Formula & Space group & Case & Functional & Cell volume per atom [Å3/atom] & lab value \\
\hline
Cs$_2$MoOCl$_5$ & I4mm & - & DFT-PBEsol & 29.0 & - \\
C4Cl3CoO4Pb & R3 & - & rVV10 & 20.0 & - \\
Zr$_4$FeCu$_3$ & Pmmm & - & DFT-PBEsol & 16.4 & - \\
HfPt$_2$SSe$_5$ & Cm & - & r2SCAN+D3(BJ) & 22.3 & - \\
CuAg$_3$Si$_2$Se$_6$ & P1 & - & PET-OMat-S (machine-learned potential) & 24.4 & - \\
RuCoNi & P3m1 & - & DFT (LDA) & 11.3 & - \\
Ag$_2$ZnSi$_2$ & C2/m & - & DFT-PBEsol & 17.4 & - \\
CePdAs$_2$ & P4/nmm & - & PET-OMat-S (machine-learned potential) & 20.2 & - \\
KCaHgSb & P-43m & - & DFT (LDA) & 27.9 & - \\
BeSe (beryllium selenide) & P6$_3$/mmc & - & MACE-MPA-0 (machine-learned potential) & 14.7 & - \\
TiNbSb & Pnma & - & HSEsol+SOC & 18.5 & - \\
BaSrRu2O6 & P63/mmc & - & DFT-PBEsol & 12.8 & - \\
Cu (copper) & - & uniaxially strained by +3% along [001] & DFT-r2SCAN & 11.5 & unstrained Cu (Fm-3m): volume 11.81 Å³/atom (diffraction) \\
LaAgTiO$_4$ & P4/nmm & at p = 9 GPa & DFT-HSE06 & 12.5 & LaAgTiO4 (P4/nmm) at ambient pressure: volume 13.31 Å³/atom (diffraction) \\
SrHg2InBi & C2/m & +2% biaxial strain in the (010) plane & vdW-DF & 32.3 & - \\
Hf3SnO8 & R-3m & - & PET-OMat-S (machine-learned potential) & 11.0 & - \\
ordered Ga$_{0.875}$Al$_{0.125}$Se & P3m1 & - & r2SCAN+D3(BJ) & 24.6 & - \\
Ir$_5$CoAl$_4$ & P4/mmm & +0.5% biaxial strain parallel to (001) & DFT-PBEsol & 13.3 & - \\
AlNi$_2$Cu$_5$ & C2/m & at p = 20 GPa & DFT-PBEsol & 10.3 & - \\
TeCl$_4$ (tellurium(IV) chloride) & I4$_1$/amd & - & PET-MAD-S 1.6+D3(BJ) (machine-learned potential) & 29.5 & TeCl4 (C2/c): volume 29.59 Å³/atom (173 K, diffraction) \\
C$_{30}$H$_{20}$ & P$\bar{1}$ & - & DFT (LDA) & 9.1 & - \\
Rh5Al3 & Cmmm & - & PET-MAD-S 1.6 (machine-learned potential) & 13.5 & - \\
CO$_2$ (carbon dioxide) & Pnma & at p = 2 GPa & HSE06+D3 & 12.9 & CO2 (Pa-3) at ambient pressure: volume 14.82 Å³/atom (150 K, diffraction) \\
In$_4$NP$_3$ & P3m1 & - & r2SCAN+SOC & 23.1 & - \\